First-principles data

Cu9In2Ge (P4/mmm, #123) by PET-OMAD-S (machine-learned potential) => average volume per atom 13.2 Å^3/atom
CdO (Fm-3m, #225) by DFT (LDA) => average DOS within approximately ±0.2 eV of the Fermi level 0.211 states/eV per atom, Fermi-surface average of vF 2.378 10⁵ m/s, G_VRH 58.88 GPa, Hill-averaged Young's modulus 157.8 GPa, elastic constant C11 258.5 GPa, elastic constant C12 118.0 GPa
CdI2-type SiS2 (P-3m1, #164) by r²SCAN+D4 => average volume per atom 18.3 Å^3/atom [experimental value: SiS2 (I-42d): volume = 21.34 Å³/atom (diffraction)]
USi3 (Pm-3m, #221) by DFT (PBEsol) => average DOS within approximately ±0.2 eV of the Fermi level 0.757 states/eV per atom, Fermi-surface average of vF 4.470 10⁵ m/s, G_VRH 111.4 GPa, Hill-averaged Young's modulus 266.7 GPa, elastic constant C11 269.0 GPa, elastic constant C12 85.59 GPa
ScZr4Tl5 (P4/mmm, #123) by PET-OMat-S (machine-learned potential) => lowest Γ-point phonon frequency excluding acoustic modes (imaginary reported as negative) 32.31 1/cm
ScAg5As (P4/mmm) by SCAN+rVV10 => average DOS within approximately ±0.2 eV of the Fermi level 0.485 states/eV per atom
Pt5PdS12 (C2/m, #12), uniaxial strain ∥ [100]: +0.8% by r²SCAN+D3(BJ) => lattice parameter a 6.169 Å, cell length b 10.58 Å, c lattice constant 10.76 Å, crystal density 7.072 g/cm³, mean distance to the closest neighbouring atom 2.385 Å, shortest Pd–neighbor distance in the first coordination shell 2.389 Å
Ca2Ag2ZrSe4S (Cm) by MS0 => me* 0.48 m_0
PbZn2O3 (Immm, #71), at a pressure of 10 GPa by r²SCAN+D3(BJ) => average volume per atom 11.6 Å^3/atom
LiCa2AgCl6 (R3, #146) by DFT (PBEsol) => me* 0.48 m_0
Cs4K2SbP (P-6m2, #187), uniaxial strain ∥ [0001]: +1% by hybrid DFT (HSE06) => me* 0.20 m_0
ordered W0.75Mo0.25O3 (I4mm, #107), at a pressure of 6 GPa by DFT (PBEsol) (remark: doubtful) => hole effective mass (harmonic mean over directions) 1.623 m_0
YAgSe2 (P-421m, #113) by TASK => hole effective mass (harmonic mean over directions) 0.548 m_0
CdZnSnSe4 (I-4, #82) by DFT (r2SCAN) => me* 0.15 m_0
CsK2MnS4 (I-42m, #121) by LDA+U => hole effective mass (harmonic mean over directions) 3.098 m_0, largest on-site spin moment 2.717 Bohr magnetons
La3InTe6 (R3m, #160) by r²SCAN+D3(BJ) => crystal density 5.739 g/cm³, mean distance to the closest neighbouring atom 3.108 Å, lattice parameter a 4.543 Å, c lattice constant 63.00 Å, mean bond length between the La site and its 6 nearest neighbours 3.228 Å